DFT results

| Crystal | Symmetry | Functional | Calculated electronic band gap [eV] | experiment |
|---|---|---|---|---|
| Ca$_{2}$Si$_{2}$I | P6$_{3}$/mmc, no. 194 | r²SCAN+rVV10 | 0.00 | - |
| Na$_{2}$ZnSnO$_{4}$ | P2/m, no. 10 | DD-r²SCANH with spin-orbit coupling | 4.86 | - |
| TlTaI2Cl6 | P-1 | HSE06 | 2.15 | - |
| strontium thiocyanate | Pnnm, no. 58 | PBEsol | 2.85 | - |
| Y$_{2}$GeTe$_{7}$ | Cmm2, no. 35 | r²SCAN+D4 | 0.00 | - |
| RbNaPbO$_{3}$ | C2/c, no. 15 | DD-r²SCANH with spin-orbit coupling | 3.96 | - |
| Sr$_{3}$Cd$_{6}$Sb$_{4}$P$_{2}$ | C2/m, no. 12 | HSE06 | 0.94 | - |
| CsBaSb | Pnma, no. 62 | G0W0 with spin-orbit coupling | 2.21 | - |
| LiPHF$_{5}$ | P1, no. 1 | HSE06 | 9.80 | - |
| alpha-silver metavanadate | - | HSE06 | 3.13 | - |
| rhombohedral antimony triiodide | R$\bar{3}$, no. 148 | r²SCAN+D3 | 2.29 | band gap 2.1 eV (single crystal, 295 K, optical absorption) |
| BiMgO(BO$_{3}$) | Pnma, no. 62 | r²SCAN+rVV10 | 3.20 | - |
| antimony trioxide | Iba2, no. 45 | HSE06 | 3.08 | Sb2O3 (phase not stated): band gap 4.2 eV |
| Ra$_{2}$PtGa | R3m, no. 160 | r2SCAN | 0.00 | - |
| MoP$_{2}$H | R$\bar{3}$m, no. 166 | evGW0 | 1.02 | - |
| NbPO5 | P1 | HSE06 | 3.43 | - |